First-principles data

## antifluorite Mg2Sn (Fm-3m), at 2 GPa
GGA-PBEsol results
atomic volume: 24.7 Å^3/atom
measured: Mg2Sn (Fm-3m) at ambient pressure: volume = 25.73 Å³/atom (diffraction)

## AsNbS4 (I-4, No. 82), keeping the SbNbS4 lattice
B3LYP results
computed smallest direct gap: 1.161 eV

## alpha-cristobalite SiO2 (P41212), +3.38% shear strain between [110] and [001]
HSE06@PBE results
computed bandgap: 7.37 eV
measured: unstrained SiO2 (amorphous, fused silica): band gap = 9.0 eV (298 K)

## La-Pd compound LaPd3 (Pm-3m, No. 221), keeping the ScPd3 lattice
GGA-PBE results
density of states within about 0.2 eV of the Fermi energy: 0.205 states/eV per atom
average Fermi velocity: 8.262 10⁵ m/s
unscreened plasma energy averaged over polarisation directions: 4.877 eV
directionally averaged resistivity–mean free path product: 17.74 10⁻¹⁶ Ω m²

## TiVSi4 (F222)
PET-OMat-S (machine-learned potential) results
G_H: 119.5 GPa
E_Hill: 286.1 GPa

## BiCuAsCl (R3m, No. 160), external pressure of 2 GPa
PBE+D3(BJ) results
volume change: -5.144 %

## strontium calcium titanium oxide SrCaTi2O6 (Fm-3m, No. 225)
GGA-PBEsol results
computed bandgap: 1.87 eV

## In2TeS (R-3m, No. 166), external pressure of 2 GPa
GGA-PBEsol results
cell parameter a: 4.130 Å
lattice parameter c: 19.77 Å
volumetric mass density: 6.642 g/cm3
average nearest-neighbor distance: 2.850 Å
minimum distance from In to its nearest neighbors: 2.799 Å
maximum first-shell In–neighbour separation r_max: 3.005 Å

## Mo2S3Se (P-3m1, No. 164), P-3m1 ordering, 20% unlike pairs
PBE+D3(BJ) results
atomic volume: 17.8 Å^3/atom

## lithium copper sulfide LiCuS (P6_3/mmc, No. 194), (0001) biaxial strain, ε = +2%
GGA-PBE results
electron band mass: 0.14 mₑ

## SiSn (Pmma), -1.5% biaxial strain in the (001) plane
GGA-PBE results
strain energy: 3.778 meV atom⁻¹
average in-plane stress (tensile positive): -1.434 GPa

## Zr2C (dizirconium carbide) (R-3m, No. 166)
GGA-PBEsol results
wavenumber of the lowest-lying optical phonon at the Brillouin zone centre (negative if imaginary): 188.4 cm⁻¹